cubic perovskite BaSiO3 (Pm-3m) by HSE -> mean atomic volume 10.8 Å^3/atom
Ir2CuAl (P4/mmm) by GGA-PBEsol -> mean atomic volume 13.0 Å^3/atom
TiRuNi3Si3 (Amm2) by r²SCAN -> mean atomic volume 11.9 Å^3/atom
Zn2SnGeAsSb3 (P1) by GGA-PBEsol -> mean atomic volume 28.0 Å^3/atom
ZnTl3AsSe4 (P1), +0.5% biaxial strain in the (001) plane by GGA-PBEsol -> mean atomic volume 28.3 Å^3/atom
Ti8Ru3Cu5 (P4mm) by SevenNet-0 (machine-learned potential) -> mean atomic volume 15.0 Å^3/atom
PoCl2 (P4/mmm), started as Pmmm by r²SCAN -> mean atomic volume 28.2 Å^3/atom; vs measured: PoCl2 (Pmmm): volume = 23.77 Å³/atom (diffraction)
Li5Si (P-62m) by r²SCAN -> mean atomic volume 15.8 Å^3/atom
Zr4Ti2TaBi (Amm2) by HSE12s -> mean atomic volume 21.1 Å^3/atom
YPd2Al3 (P6/mmm) by PBEsol+D3(BJ)-ATM -> mean atomic volume 16.7 Å^3/atom
InGaSb2 (P4/mmm), +1% uniaxial strain along [110] by PET-OMat-S (machine-learned potential) -> mean atomic volume 26.9 Å^3/atom
Ti2V2Si2C (Cm), at 12 GPa by r²SCAN -> mean atomic volume 12.4 Å^3/atom
Ta6Mo (I4/mmm), at 1.5 GPa by EAM (force field) -> mean atomic volume 17.5 Å^3/atom
C10H4N2S2 (P-1), at 4 GPa by HSE06+D3(BJ) -> mean atomic volume 10.4 Å^3/atom; vs measured: C10H4N2S2 (P-1) at ambient pressure: volume = 12.78 Å³/atom (173 K, diffraction)
Ba2SrGaO (P4/mmm) by MS-PBEl -> mean atomic volume 31.1 Å^3/atom
C2HCl5 (Pnma), at 1 GPa by r2SCAN+D3(BJ) -> mean atomic volume 19.6 Å^3/atom